DFT results

## Ga3PAs2 [C2221]
WC results
remark: doubtful: it includes the strain energy of another functional's geometry
ΔHf: -0.33 eV per atom

## rutile-type PdF2 [P42/mnm]
WC results
remark: doubtful: it includes the strain energy of another functional's geometry
ΔHf: -0.98 eV per atom
measured: formation enthalpy -495 kJ/mol (at 298 K, by solution calorimetry)